Calculated properties

Compound	Symmetry	System	Theory	Remark	B0 [GPa]	experiment
Sc₆In₂CN	P4/mmm, no. 123	-	SevenNet-0 (machine-learned potential)	-	98	-
ScPt₃Ge	P4mm, no. 99	at the lattice parameters of YPt₃Ge	MACE-MPA-0 (machine-learned potential)	-	109	-
Ti₂RhAl₅	C2/m, no. 12	-	r²SCAN	-	130	-
Sc2W2BC2	P1	-	SevenNet-0 (machine-learned potential)	-	133	-
ReFe₂Si₃	Cmmm, no. 65	-	PET-OMat-S (machine-learned potential)	-	169	-
CaPt2AlGa	P4/nmm	-	PET-MAD-S 1.6 (machine-learned potential)	-	100	-
LiScZr2O6	R3	-	PBEsol	-	135	-
TaFeIrNi	Pmmm, no. 47	-	LDA	-	276	-
Y₄PdNi₂Zn	R3̄m, no. 166	-	r²SCAN	-	84	-
HfCuSi	P6₃/mmc, no. 194	-	PET-OMat-S (machine-learned potential)	-	138	-
MgS	R3m, no. 160	-	r²SCAN	-	60	MgS (Fm-3m): bulk modulus = 78.9 GPa
ZnAt2	I-42d	-	LDA	doubtful: it relaxed to a cell whose proportions differ from the given one's by over 8%	15	-
HgZn3Se4	I-42m	-	PET-MAD-S 1.6 (machine-learned potential)	-	57	-
Sc₆FeSe₂	P6̄2m, no. 189	-	SevenNet-0 (machine-learned potential)	-	75	-
CaSnTeO₆	P312, no. 149	-	PBEsol	-	102	-
L12 TiAl3	Pm-3m	-	PBEsol	-	112	TiAl3 (I4/mmm): bulk modulus = 97 GPa (ultrasonic pulse echo)
Ti₂CrN₃	I4/mmm, no. 139	-	MACE-MPA-0 (machine-learned potential)	-	245	-
NiPd₃	Cmmm, no. 65	-	EAM (force field)	-	184	-
Co₂Cu₇	P3̄1m, no. 162	-	EAM (force field)	-	132	-
Ti3HfCN3	P4/mmm	-	PBEsol	-	282	-
PbSiGe₂	Pmm2, no. 25	at the lattice parameters of SnSiGe₂	PBEsol	-	68	-
Ti₆Bi₂O	C2/m, no. 12	-	PBEsol	-	120	-
AgZnNbO₄	I4̄, no. 82	-	CHGNet 0.3.0 (machine-learned potential)	-	40	-
ZrRuFeSn	P-43m	-	PBEsol	-	200	-